Calculated properties

| Crystal | Space group | Case | measured | Method | Calculated electronic band gap [eV] |
|---|---|---|---|---|---|
| InGaAlAs3 | P3m1 | on the lattice of InGaAlSb3 | - | PBEsol0 | 0.65 |
| monoclinic YLuSi2O7 | C2, monoclinic | -0.8% biaxial strain in the (001) plane | - | LDA | 4.59 |
| Sn2SSe | Pmn21 | +2% biaxial strain in the (010) plane | - | GW (G0W0@PBE) | 1.15 |
| Ba2ZrPbO6 | Fm-3m | - | - | r²SCAN | 2.79 |
| orthorhombic HfSnO4 | Cmmm, orthorhombic | at 2.5 GPa | - | GLLB-SC | 5.01 |
| monoclinic ordered Ge0.5Si2.5N4 | Pm, monoclinic | - | - | PBE0@PBE | 6.15 |
| wurtzite MgSe | P63mc, hexagonal | - | MgSe (zinc blende, F-43m): band gap = 4.05 eV (300 K) | GGA-PBEsol | 2.41 |
| trigonal Zn2GeSe3 | P3m1, trigonal | on the lattice of Zn2GeS3 | - | HSE06@PBE | 0.87 |
| LiTaO3 | R-3c | at 4 GPa | LiTaO3 (R3c) at ambient pressure: optical gap = 4.64 eV (single crystal, optical absorption) | GGA-PBE | 3.28 |
| monoclinic ordered Ga0.4Al0.6P | C2, monoclinic | - | - | HSE06@PBE | 2.29 |
| L12 FePd3 | Pm-3m | +2.4% biaxial strain in the (110) plane, other dimensions held | unstrained FePd3 (Pm-3m): band gap = 0 eV (a metal, no gap) | GGA-PBEsol | 0.00 |
| monoclinic SnSSe | Cm, monoclinic | - | SnSSe (alloy, P-3m1): band gap = 1.59 eV (nanostructure, diffuse reflectance) | PBE0 | 2.12 |